{"compound": "In5P4As", "space_group": "I-4m2, No. 119", "method": "LDA", "lowest zone-center optical phonon frequency (negative if imaginary) [cm^-1]": 47.30}
{"compound": "F", "space_group": "I4/m, No. 87", "method": "PBEsol+D3(BJ)", "lowest zone-center optical phonon frequency (negative if imaginary) [cm^-1]": -73.28}
{"compound": "Ta2W2Ir", "space_group": "I4/mmm, No. 139", "method": "r²SCAN", "lowest zone-center optical phonon frequency (negative if imaginary) [cm^-1]": 97.68}
{"compound": "LuTaO4", "space_group": "Cmc2_1, No. 36", "method": "GGA-PBEsol", "lowest zone-center optical phonon frequency (negative if imaginary) [cm^-1]": 62.20, "mean electronic dielectric constant ε_∞": 4.821, "orientationally averaged refractive index in the long-wavelength limit": 2.196, "lab value": "LuTaO4 (M'-type fergusonite, P2/a, P2/c): electronic permittivity 4.18 (ceramic, 300 K, infrared reflectivity fit)"}
{"compound": "FrK3Br4", "space_group": "Cmmm", "system": "on the lattice of FrK3Cl4", "method": "HISS+SOC", "lowest zone-center optical phonon frequency (negative if imaginary) [cm^-1]": 24.96}
{"compound": "AgCd2AlTe4", "space_group": "I-42m, No. 121", "system": "(001) in-plane biaxial strain of +3%, no out-of-plane cell relaxation", "method": "r²SCAN", "lowest zone-center optical phonon frequency (negative if imaginary) [cm^-1]": 36.52}
{"compound": "La3AsS2", "space_group": "Immm", "method": "HSEsol", "lowest zone-center optical phonon frequency (negative if imaginary) [cm^-1]": 94.13}
{"compound": "Ru2AlSi2", "space_group": "P-3m1", "system": "on the lattice of Co2AlSi2", "method": "r²SCAN", "lowest zone-center optical phonon frequency (negative if imaginary) [cm^-1]": 172.9}
{"compound": "Cr3Si-type Mo3Si", "method": "GGA-PBEsol", "lowest zone-center optical phonon frequency (negative if imaginary) [cm^-1]": 146.3}
{"compound": "B3PAsSb", "space_group": "Imm2, No. 44", "method": "r²SCAN", "lowest zone-center optical phonon frequency (negative if imaginary) [cm^-1]": 144.4, "mean κ_lat (T = 300 K) [W/mK]": 189.4, "direction-averaged lattice contribution to the thermal conductivity at 300 K with every element isotopically pure [W/mK]": 234.1}
{"compound": "WAl5", "space_group": "R32, No. 155", "system": "uniaxial strain ε = +1.2% along [1-100]", "method": "r²SCAN", "lowest zone-center optical phonon frequency (negative if imaginary) [cm^-1]": 157.5}
{"compound": "Zr2InAl", "space_group": "P4/mmm", "system": "-0.5% biaxial strain in the (100) plane", "method": "GGA-PBEsol", "lowest zone-center optical phonon frequency (negative if imaginary) [cm^-1]": 104.2}
{"compound": "LiLa2AuO2Te2", "space_group": "P-4m2", "method": "GGA-PBEsol", "lowest zone-center optical phonon frequency (negative if imaginary) [cm^-1]": 39.54}
{"compound": "YSbOS2", "space_group": "P4/nmm", "method": "MACE-MPA-0+D3(BJ) (machine-learned potential)", "lowest zone-center optical phonon frequency (negative if imaginary) [cm^-1]": 37.63}
{"compound": "HfMn2O6", "space_group": "P-31m, No. 162", "method": "GGA-PBEsol", "remark": "not the ground state", "lowest zone-center optical phonon frequency (negative if imaginary) [cm^-1]": 170.1}
{"compound": "Cd2Hg3STe4", "space_group": "Cm, No. 8", "system": "-2.4% axial strain along [010] at fixed cross-section", "method": "N12", "lowest zone-center optical phonon frequency (negative if imaginary) [cm^-1]": 19.87}
{"compound": "SrGaH5", "space_group": "F-43m", "method": "r²SCAN", "lowest zone-center optical phonon frequency (negative if imaginary) [cm^-1]": 89.66}
{"compound": "Be2Zn3S4Se", "space_group": "I-4m2, No. 119", "method": "HSE06", "lowest zone-center optical phonon frequency (negative if imaginary) [cm^-1]": 73.51}
{"compound": "CdZn3Se3Te", "space_group": "P3m1, No. 156", "system": "+1.5% axial strain along [11-20] at fixed cross-section", "method": "GGA-PBEsol", "lowest zone-center optical phonon frequency (negative if imaginary) [cm^-1]": 27.63}
{"compound": "VNi", "space_group": "P4/mmm, No. 123", "method": "PET-OMat-S (machine-learned potential)", "lowest zone-center optical phonon frequency (negative if imaginary) [cm^-1]": 202.2}
{"compound": "Ti5Cu", "space_group": "Cmmm, No. 65", "method": "PET-OMAD-S (machine-learned potential)", "remark": "doubtful: it relaxed to a cell whose proportions differ from the given one's by over 8%", "lowest zone-center optical phonon frequency (negative if imaginary) [cm^-1]": 106.8}
{"compound": "Cu5S2SeTe2", "space_group": "R3m, No. 160", "method": "GGA-PBEsol", "lowest zone-center optical phonon frequency (negative if imaginary) [cm^-1]": 29.87}
{"compound": "Mg4CdZnS6", "space_group": "P2/m, No. 10", "method": "GGA-PBEsol", "lowest zone-center optical phonon frequency (negative if imaginary) [cm^-1]": 68.89, "mean electronic dielectric constant ε_∞": 6.607, "mean κ_lat (T = 300 K) [W/mK]": 1.656, "direction-averaged lattice contribution to the thermal conductivity at 300 K with every element isotopically pure [W/mK]": 1.663, "orientationally averaged refractive index in the long-wavelength limit": 2.571}
{"compound": "MnCuZn6", "space_group": "P4/mmm, No. 123", "method": "r²SCAN", "lowest zone-center optical phonon frequency (negative if imaginary) [cm^-1]": 90.68}
{"compound": "NaCl-type MgSe", "system": "uniaxial strain ε = +1.2% along [001]", "method": "r²SCAN+D3(BJ)", "lowest zone-center optical phonon frequency (negative if imaginary) [cm^-1]": 169.3, "mean electronic dielectric constant ε_∞": 5.757, "orientationally averaged refractive index in the long-wavelength limit": 2.399, "birefringence (n_e − n_o)": 0.008, "lab value": "unstrained MgSe (rock salt, Fm-3m): refractive index 2.44 (at 589 nm); unstrained MgSe (rock-salt, Fm-3m): electronic permittivity 5.95"}
{"compound": "cristobalite-type AlPO4", "space_group": "I-4, No. 82", "method": "GGA-PBEsol", "lowest zone-center optical phonon frequency (negative if imaginary) [cm^-1]": 113.0}
{"compound": "cubic Mg2Si", "method": "PBEsol+D3(BJ)", "lowest zone-center optical phonon frequency (negative if imaginary) [cm^-1]": 289.7}
{"compound": "MgYCu3Ag", "space_group": "R3m, No. 160", "method": "GGA-PBEsol", "lowest zone-center optical phonon frequency (negative if imaginary) [cm^-1]": 94.51}
{"compound": "CdI2-type GeI2", "system": "(0001) in-plane biaxial strain of +1.5%, no out-of-plane cell relaxation", "method": "rVV10", "lowest zone-center optical phonon frequency (negative if imaginary) [cm^-1]": 53.73}
{"compound": "MgYZn2Ga", "space_group": "I-4m2, No. 119", "method": "GGA-PBEsol", "lowest zone-center optical phonon frequency (negative if imaginary) [cm^-1]": 98.88}
{"compound": "TiZn2Si", "space_group": "P4/mmm", "system": "-1% biaxial strain in the (001) plane", "method": "HSEsol", "lowest zone-center optical phonon frequency (negative if imaginary) [cm^-1]": 162.5}
{"compound": "Y3PdAl5", "space_group": "P-62m, No. 189", "method": "GGA-PBEsol", "lowest zone-center optical phonon frequency (negative if imaginary) [cm^-1]": 119.0, "ab-plane electron-phonon resistivity at 300 K [μΩ cm]": 24.20, "c-axis ρ_e-ph at 300 K [μΩ cm]": 25.15, "electron-phonon coupling constant λ": 0.194, "average distance an electron travels between collisions at 300 K [nm]": 10.98}